DFT results

Q: What does DFT-PBEsol give for a V$_{W}^{0}$ center (3-fold site) in Ti$_{3}$W$_{3}$Al$_{2}$C$_{4}$ in P-3m1, No. 164 (48-atom cell, μ$_{i}$ = μ$_{i}$(pure element)) (remark: doubtful: it includes the strain energy of another functional's geometry)?
A: The formation energy E$_{f}$ is 2.67 eV.

Q: What does DFT-PBE give for a Zn$_{Pt}$ center in ZrPtSi in Pnma, No. 62 (1-in-8 replacement)?
A: The lattice parameter a is 6.631 Å, the unit-cell edge length b is 3.939 Å, the unit-cell parameter c is 7.607 Å, the mean distance between the dopant and its 4 nearest neighbours is 2.535 Å and the ΔV/V (per-atom volumes) is 0.083 %.

Q: What does DFT-PBE give for TaNO in C2/m (remark: doubtful: it includes the strain energy of another functional's geometry)?
A: The ΔH$_{f}$ is -1.91 eV/atom.

Task: estimate the rev-vdW-DF2 result for a two-dimensional structure of WMoSe$_{4}$ in Pmmn, No. 59 (3-layer slab).
Answer: electron affinity χ 4.18 eV

Q: What does DFT-PBEsol give for a slab model of the (001) surface of NiGe (film thickness ~12 Å)?
A: The theoretical band gap E$_{g}$ is 0.00 eV.

Task: estimate the DFT-PBEsol result for BaSr$_{2}$Hf$_{3}$O$_{9}$ in P4/mmm, No. 123.
Answer: theoretical width of the largest electronic gap close to E$_{F}$ 3.598 eV and theoretical energy separation between the highest filled and lowest empty states 3.598 eV

Task: estimate the PET-MAD-S 1.6+D3(BJ) (machine-learned potential) result for InGaSe$_{2}$ in R3m, No. 160.
Answer: K$_{0}$ 31 GPa

Q: What does DFT-PBE give for a vanadium-for-W substitution (next to 6 S) in W$_{2}$S$_{3}$Se in P3m1, No. 156 (25% V-doped) (remark: doubtful: the moment doesn't fit the electron count, so bands are partly filled on this k-mesh)?
A: The total magnetic moment per cell is 0.769 μ_B and the largest atomic spin magnetic moment is 0.768 μ_B.

Task: estimate the RPBE+D3 result for a (100)-oriented surface of PbCaO$_{2}$ in Pmma, No. 51 (9.8 Å thick film).
Answer: electron affinity χ 1.89 eV

Q: What does DFT-PBE give for Zn substituting for In (site 1 of 3) in Au2In3Sb in R3m (1 in 12) (remark: doubtful)?
A: The average DOS within approximately ±0.4 eV of the Fermi level is 0.321 states/eV per atom.

Task: estimate the DFT-PBEsol result for a Pt$_{Y}^{0}$ center in YPtBi in R3m, No. 160 (-1.5% biaxial (111) strain, 24-atom supercell, elemental reference states).
Answer: formation energy E$_{f}$ 4.48 eV

Q: What does DFT-PBEsol give for a (11-20)-oriented surface of Al$_{2}$NP in R3m, No. 160 (3.5 Å thick film) (remark: doubtful: it includes the strain energy of another functional's geometry)?
A: The surface energy γ is 0.52 J/m².

Task: estimate the DFT (LDA) result for a two-dimensional structure of GaS in R-3m, No. 166 (2-layer slab).
Answer: electron affinity χ 4.01 eV

Q: What does DFT-PBE give for the (10-10) surface of wurtzite ZnO in P63mc (14.2 Å film)?
A: The surface energy γ is 0.85 J/m².

Task: estimate the PET-MAD-S 1.6+D3(BJ) (machine-learned potential) result for BiSbSTe$_{2}$ in R3m, No. 160 (remark: without LO-TO splitting).
Answer: ω$_{max}$(Γ) 223 cm-1

Task: estimate the DFT (r2SCAN) result for NiSi in Pmmn.
Answer: lattice parameter a 2.991 Å, unit-cell edge length b 3.252 Å, unit-cell parameter c 4.662 Å, ρ$_{calc}$ 6.356 g/cm³, ⟨d$_{NN}$⟩ 2.330 Å and shortest interatomic distance 2.330 Å
Experiment gives it a = 3.021 Å (synchrotron powder XRD, on the paper's own axes). Experiment gives NiSi (Pnma) a density of 5.92 g/cm³.

Task: estimate the DFT-PBE result for Sn2SSe in Pmn21.
Answer: mean atomic volume 27.0 Å^3/atom

Task: estimate the DFT (r2SCAN) result for a sheet of BiSbSeTe2 in P2/m (1 layer) (remark: doubtful).
Answer: hole conductivity effective mass (directional harmonic mean) 0.266 m0

Q: What does DFT-PBE give for a (11-20)-oriented surface of Al$_{2}$PAs in R3m, No. 160 (4.0 Å thick film)?
A: The surface energy γ is 0.62 J/m².

Q: What does PBE+D3(BJ) give for a two-dimensional structure of InS in P6$_{3}$/mmc, No. 194 (1 layer thick)?
A: The cleavage energy is 0.29 J/m².

Task: estimate the DFT-PBE result for a (110)-oriented surface of RuCuAl$_{2}$ in P4/mmm, No. 123 (6.5 Å thick film).
Answer: average DOS within approximately ±0.2 eV of the Fermi level 0.435 states/eV per atom

Q: What does DFT-PBEsol give for a V$_{O}^{0}$ center (site 5 of 5) in HfWO$_{5}$ in Pm, No. 6 (supercell size: 28 atoms)?
A: The largest host-atom relaxation distance is 0.540 Å.

Q: What does DFT-PBEsol give for TaNbW$_{2}$Te$_{8}$ in Pm, No. 6?
A: The ρ$_{calc}$ is 9.196 g/cm³, the ⟨d$_{NN}$⟩ is 2.747 Å, the lattice parameter a is 6.451 Å, the unit-cell edge length b is 3.493 Å, the unit-cell parameter c is 13.32 Å and the lattice angle β of the conventional cell is 90.10 °.

Task: estimate the PET-OMat-S (machine-learned potential) result for Al substituting for Si (site 6 of 6) in SiGe in P1 (1 in 24).
Answer: substitution energy 0.32 eV